First-principles data

Compound & Space group & Case & experiment & Theory & Remark & Result \\
\hline
Mg9Si5 & P6_3/m, No. 176 & Ru-on-Si substitution (Ru_Si) (site 1 of 3), 1 in 10 & - & PET-OMat-S (machine-learned potential) & - & substitution energy E_sub 1.27 eV \\
α-SrSiO3 & C2/c & Co substituting for Si (site 2 of 2), 1 in 6 & - & r2SCAN & - & cell length a 12.35 Å; unit-cell edge length b 7.195 Å; c-axis length 10.90 Å; ⟨d_NN⟩ (dopant site, 4-fold coordination) 1.777 Å; change in cell volume per atom 0.639 % \\
Bi2GeSe4 & R-3m, No. 166 & sheet, 2 layers & - & LDA & - & cleaving energy 0.26 J/m^2 \\
AgAuCu2In8 & I4/mmm, No. 139 & - & - & HSE06 & - & cell volume per atom 22.6 Å^3/atom \\
gallium orthotantalate (110) & C2/m, No. 12 & 3.6 Å film & - & MS-PBEl & - & electron affinity χ 3.22 eV \\
Al2Mg2S3Te2 & P-3m1, No. 164 & sheet, 2 layers & - & r2SCAN+rVV10 & - & calculated bandgap energy 2.68 eV \\
Rh5Sn & Cmmm, No. 65 & neutral Sn vacancy defect (Vac_Sn), 36-atom cell, Rh-rich & - & HSE06 & doubtful: it includes the strain energy of another functional's geometry & formation enthalpy 2.74 eV \\
TaZn7 & Fm-3m & neutral Ta-on-Zn antisite (next to 12 Zn), 32-atom cell & - & HSE03 & - & average DOS within approximately ±0.4 eV of the Fermi level 0.232 states/eV per atom \\
CrMoPt6 & P-6m2, No. 187 & - & - & PBEsol & doubtful: two programs disagree under PBEsol & net spin moment 0.33 μ_B/atom \\
BiRhF6 & R-3 & Co substituting for Rh, 1 in 4 & - & r2SCAN & - & total magnetization of the cell 3.999 Bohr magnetons; largest local spin magnetic moment μ_spin 3.096 Bohr magnetons \\
Hf2MgO5 & Cmcm, No. 63 & - & - & MACE-MPA-0 (machine-learned potential) & - & modulus of rigidity (Hill average) 63.01 GPa; E_VRH 163.3 GPa; Poisson's ratio (Hill) 0.296; aggregate compressional wave velocity V_P 5.549 km s⁻¹; v_t (polycrystal) 2.988 km s⁻¹; Debye temperature (elastic) 416.4 K \\
TaCo3 & P63/mmc & Ni substituting for Co, 1 in 18 & - & PBEsol & - & substitution energy E_sub -0.15 eV \\
BiSb3Se4Te2 & Cm, No. 8 & sheet, 3 layers & - & r2SCAN+D3(BJ)-ATM & - & cleaving energy 0.24 J/m^2 \\
TaV2Ru & F-43m & (110) surface, 8.6 Å film & - & r2SCAN+SOC & doubtful: it includes the strain energy of another functional's geometry & E_surf 2.89 J/m^2 \\
scandium orthotantalate & P2_1, No. 4 & - & - & PBEsol & - & cell volume per atom 10.8 Å^3/atom \\
Co2PdNi2 & I4/mmm & (001) surface, 8.8 Å film & - & PBEsol & - & net spin moment 1.07 μ_B/atom \\
AlBaZn2 (11-20) & R3m, No. 160 & 6.5 Å film & - & r2SCAN & - & average nearest-neighbor distance ⟨d_NN⟩ 2.782 Å; z_max − z_min of the slab's atomic positions 5.072 Å; shortest interatomic distance 2.547 Å \\
TiNiCuAl & F-43m & - & - & PET-OMat-S (machine-learned potential) & - & aggregate compressional wave velocity V_P 6.015 km s⁻¹; v_t (polycrystal) 3.066 km s⁻¹; Debye temperature (elastic) 433.4 K \\
RbClF & I4/mmm & (001) surface, 9.2 Å film & - & HSE06 & - & calculated direct band gap 4.971 eV \\
CaPd2Sn & - & (001) film, about 11 Å thick (on the ordered crystal's own axes), with Mg for the outermost Ca & - & HSE12 & - & calculated bandgap energy 0.00 eV \\
SSe2Te3Zn6 & Pm, No. 6 & neutral Zn vacancy defect (Vac_Zn) (site 3 of 6), 24-atom cell & - & PBEsol & doubtful: the moment doesn't fit the electron count, so bands are partly filled on this k-mesh & total magnetization of the cell 0.621 Bohr magnetons; largest local spin magnetic moment μ_spin 0.078 Bohr magnetons \\
In3Zn2 & P6_3/mmc, No. 194 & Al-on-In substitution (Al_In) (10-fold site), 1 in 18 & - & r2SCAN & - & average DOS within approximately ±0.4 eV of the Fermi level 0.345 states/eV per atom \\
Al7As5GaP3 & Pm, No. 6 & neutral Al vacancy defect (Vac_Al) (site 7 of 7), 32-atom cell & - & SG4 & - & calculated largest E_g near the Fermi energy 0.860 eV; calculated energy separation between the highest filled and lowest empty states 0.000 eV \\
As3Ga3Y10 & P-62m, No. 189 & - & - & optB88-vdW & - & average DOS within approximately ±0.4 eV of the Fermi level 0.762 states/eV per atom \\
B2Ba2CoO6 (100) & C2/m, No. 12 & 12.5 Å film & - & r2SCAN & not the ground state & ionization energy 3.19 eV \\
BeCd4Se5 & I-4, No. 82 & As-on-Se substitution (As_Se) (next to 4 Cd), 1 in 15 & - & AM05 & doubtful: the moment doesn't fit the electron count, so bands are partly filled on this k-mesh & total magnetization of the cell 0.773 Bohr magnetons; largest local spin magnetic moment μ_spin 0.157 Bohr magnetons \\
N2PSnZr4 & P-6m2, No. 187 & - & - & LDA & - & average DOS within approximately ±0.4 eV of the Fermi level 0.388 states/eV per atom \\
Nb3Rh (110) & Fm-3m, No. 225 & 6.8 Å film & bulk Nb3Rh (Pm-3n): band gap = 0 eV (a metal, no gap) & HISS+SOC & - & calculated bandgap energy 0.00 eV \\
AsNbP2Ta2 (010) & Amm2, No. 38 & 14.9 Å film & - & r2SCAN & - & average DOS within approximately ±0.2 eV of the Fermi level 0.285 states/eV per atom \\
NbIrCo4 & F-43m & neutral C interstitial, 24-atom cell & - & PBEsol & - & average DOS within approximately ±0.4 eV of the Fermi level 1.334 states/eV per atom; electron spin polarization in an energy window around E_F -33.44 %; total magnetization of the cell 15.68 Bohr magnetons; largest local spin magnetic moment μ_spin 1.181 Bohr magnetons \\
HfN6Sc5 & C2/m, No. 12 & - & - & r2SCAN & - & average DOS within approximately ±0.4 eV of the Fermi level 0.122 states/eV per atom \\
CaPtRuSi2 & I-4m2, No. 119 & Al-on-Si substitution (Al_Si), 1 in 10 & - & HSE06 & doubtful: it includes the strain energy of another functional's geometry & substitution energy E_sub 0.45 eV \\